First-principles data

As measured, Ba3Si2As4 (C2/c) has a volume of 30.00 Å³/atom (diffraction). At the DFT-PBEsol level, Ba3Si2As4 in C2/c shows a volume per atom of 29.6 Å^3/atom.

At the DFT-PBEsol level, CoNiZnGe in F-43m shows a volume per atom of 11.6 Å^3/atom.